Computed values

Calculations on PdCuBr6 (C2/m) with r2SCAN+D3(BJ) yield a unit-cell edge length a of 6.620 Å, a b of 10.59 Å, a c of 6.312 Å, a mass per unit volume of 5.003 g/cm3, a mean nearest-neighbor separation of 2.465 Å and an average distance from Cu to its 4 nearest neighbors of 2.443 Å.

Calculations on Pb substituting for Bi in Ti6ZnBi (Pm-3) (1 in 4) with r2SCAN meta-GGA yield a unit-cell edge length a of 5.172 Å, an average distance from the dopant site to its 12 nearest neighbors of 2.905 Å and a ΔV/V (per-atom volumes) of -0.131 %.

With r2SCAN meta-GGA, we obtain for Ba2Pt5Si (I4mm) a unit-cell edge length a of 5.847 Å and a c of 10.66 Å.

Calculations on a Sb atom occupying a Te lattice site (site 4 of 6) in Mg2Cd5HgTe8 (Cm) (6.25% Sb substitution) with r2SCAN meta-GGA yield a unit-cell edge length a of 15.95 Å, a b of 9.211 Å, a c of 8.043 Å, an average distance from the dopant site to its 4 nearest neighbors of 2.786 Å and a ΔV/V (per-atom volumes) of -0.134 %.

Calculations on a Ga atom occupying a Si lattice site in wurtz-kesterite Cu2ZnSiS4 (1 of 4 replaced) with r2SCAN meta-GGA yield a unit-cell edge length a of 6.136 Å, a b of 6.388 Å, a c of 9.610 Å, an average distance from the dopant site to its 4 nearest neighbors of 2.271 Å and a ΔV/V (per-atom volumes) of 0.992 %.

Calculations on RbCr5S8 (C2/m) with DFT (PBEsol) yield a unit-cell edge length a of 17.73 Å, a b of 3.450 Å, a c of 8.572 Å, a mass per unit volume of 3.947 g/cm3, a mean nearest-neighbor separation of 2.409 Å and a β (conventional cell) of 105.0 degrees. As measured, it has a = 17.835, b = 3.452, c = 8.654 Å (diffraction, on the paper's own axes).

With r2SCAN meta-GGA, we obtain for a vanadium atom occupying a Pt lattice site in L10 NiPt (1 of 16 replaced) (remark: doubtful) a unit-cell edge length a of 2.699 Å, a c of 3.578 Å, an average distance from the dopant site to its 12 nearest neighbors of 2.605 Å and a ΔV/V (per-atom volumes) of -0.692 %.

Calculations on Ag6ZnGa5 (C2/m) with r2SCAN meta-GGA yield a unit-cell edge length a of 9.209 Å, a b of 8.513 Å and a c of 5.330 Å.

With DFT (PBEsol), we obtain for a Hf atom occupying a vanadium lattice site in V2PtSi2 (P4/mbm) (1 of 12 replaced) a unit-cell edge length a of 6.189 Å, a c of 3.524 Å, an average distance from the dopant site to its 6 nearest neighbors of 2.649 Å and a ΔV/V (per-atom volumes) of 2.057 %.

With r2SCAN meta-GGA, we obtain for a Ta atom occupying a Cu lattice site in delafossite CuAlO2 (R-3m) (11.1% Ta substitution) a unit-cell edge length a of 2.851 Å, a c of 17.24 Å, an average distance from the dopant site to its 2 nearest neighbors of 1.957 Å and a ΔV/V (per-atom volumes) of 2.203 %.

With r2SCAN meta-GGA, we obtain for an Al atom occupying a Ge lattice site (site 1 of 2) in CuInGe2O6 (R3) (1 of 8 replaced) a unit-cell edge length a of 5.139 Å, a c of 13.13 Å, an average distance from the dopant site to its 6 nearest neighbors of 1.938 Å and a ΔV/V (per-atom volumes) of -1.202 %.

With r2SCAN meta-GGA, we obtain for Co substituting for Cu (next to 6 Al and 6 Cu) in Ag2Cu2Al3 (R3m) (1 in 8) a unit-cell edge length a of 2.824 Å, a c of 44.97 Å, an average distance from the dopant site to its 12 nearest neighbors of 2.666 Å and a ΔV/V (per-atom volumes) of -0.923 %.

With r2SCAN meta-GGA, we obtain for double perovskite Cs2AgAuCl6 (I4/mmm) a unit-cell edge length a of 7.277 Å and a c of 11.18 Å. Experiment gives it a = 7.39, c = 11.03 Å (K7_6).

With DFT (PBEsol), we obtain for a Cu atom occupying an In lattice site (site 2 of 2) in InSb-IV (Cmcm) (1 of 12 replaced) a unit-cell edge length a of 5.963 Å, a b of 6.169 Å, a c of 17.29 Å, an average distance from the dopant site to its 8 nearest neighbors of 3.060 Å and a ΔV/V (per-atom volumes) of -2.695 %.

With r2SCAN meta-GGA, we obtain for Li2Cu2TiS4 (I-42m) a unit-cell edge length a of 5.502 Å and a c of 11.27 Å.

With r2SCAN meta-GGA, we obtain for LaPbSbO6 (P312) a unit-cell edge length a of 5.470 Å and a c of 5.180 Å.